DFT results

Compound & Space group & System & Functional & Remark & Result & measured \\
\hline
Mo2N & I41/amd, #141 & - & r2SCAN0 & - & formation energy -0.24 eV/atom & formation enthalpy = -81.89 kJ/mol (powder, 298 K, combustion calorimetry) \\
bunsenite (NiO) & - & - & r2SCAN & - & elastic constant C44 82.2 GPa; elastic constant C66 82.2 GPa & C44 = 105 GPa \\
Mn4Nb2O9 & P-3c1, #165 & - & RPBE & - & electronic permittivity 6.73 & - \\
CuSO4 & Pnma, #62 & - & RPBE & it relaxed far from the starting structure; in its own antiferromagnetic order & magnetic moment 0.00 μB/atom & - \\
NbI5 & P-1, #2 & - & r2SCAN+D4 & - & volume 39.8 Å³/atom & volume = 37.95 Å³/atom (diffraction) \\
CsGdZnTe3 & Cmcm, #63 & - & HSEsol & in its own antiferromagnetic order & magnetic moment 0.00 μB/atom & - \\
CsSbSe2 & P21/c, #14 & geometry from r2SCAN plus rVV10 nonlocal correlation & CAM-B3LYP & - & calculated band gap 4.42 eV & - \\
zinc blende GaSb & - & - & revPBE+D3 & - & TO phonon at Γ 227 cm⁻¹ & zone-centre TO phonon = 231 cm⁻¹ (zincblende, single crystal, 300 K, Raman scattering) \\
NdTe2 & P4/nmm & - & LAK & - & lattice constant a 4.593 Å; lattice constant c 9.306 Å & a = 4.413, c = 9.026 Å (diffraction) \\
MnV2O4 & Fd-3m, #227 & - & revTPSS & - & formation energy -2.08 eV/atom & - \\
cubic Cu3N & - & - & B3LYP & without LO-TO splitting & highest zone-center phonon 615 cm-1 & Cu3N (cubic anti-ReO3, Pm-3m): highest zone-centre phonon = 629.1 cm⁻¹ (film, FTIR reflectivity and transmissivity) \\
2H-AlN & - & - & MS2 & - & formation energy -1.52 eV/atom & formation enthalpy = -318.4 kJ/mol (wurtzite, 300 K) \\
K2O2 & Cmce, #64 & - & r2SCAN+D4 & - & volume 18.6 Å³/atom & volume = 19.10 Å³/atom (diffraction) \\
Sr2Si5N8 & Pmn21, #31 & single point on the r2SCAN geometry & G₀W₀@r2SCAN, plus r2SCAN's shift by spin-orbit coupling & - & calculated least direct gap 5.10 eV & optical gap = 4.4 eV (approximate, reflection spectrum) \\
rock-salt RbH & Fm-3m & - & BLYP & - & volume 28.9 Å³/atom & volume = 27.35 Å³/atom (298 K, diffraction) \\
CuFeSe2 & P-42m, #111 & - & PBEsol & - & formation energy -0.25 eV/atom & - \\
beta-Ti3Au & Pm-3n, #223 & - & rev-vdW-DF2 & - & lattice constant a 5.068 Å & a = 5.096 Å (A15, X-ray diffraction) \\
Ba2YbTaO6 & Fm-3m, #225 & - & LDA & - & formation energy -3.39 eV/atom & - \\
monoclinic HfO2 & - & - & SCAN & - & lattice constant a 5.096 Å; lattice constant b 5.160 Å; lattice constant c 5.271 Å; cell angle β 99.61 degrees & a = 5.117, b = 5.175, c = 5.291 Å (on the paper's own axes) \\
berthierite (FeSb2S4) & - & - & revTPSS & - & spin moment of Fe 0.00 μB & - \\
FeB-type HfSi & - & - & r2SCAN0 & - & volume 16.8 Å³/atom & volume = 16.97 Å³/atom (diffraction) \\
CsSbS2 & P21/c, #14 & - & r2SCAN+rVV10, corrected for spin-orbit coupling & - & formation energy -0.89 eV/atom & - \\
diamond-cubic Ge & Fd-3m, #227 & single point on the r2SCAN geometry & CAM-B3LYP & - & calculated band gap 2.73 eV & - \\
CdI2-type TiCl2 & P-3m1, #164 & - & r2SCAN+U+rVV10 & it relaxed far from the starting structure & formation energy -1.88 eV/atom & formation enthalpy = -513.8 kJ/mol (298 K) \\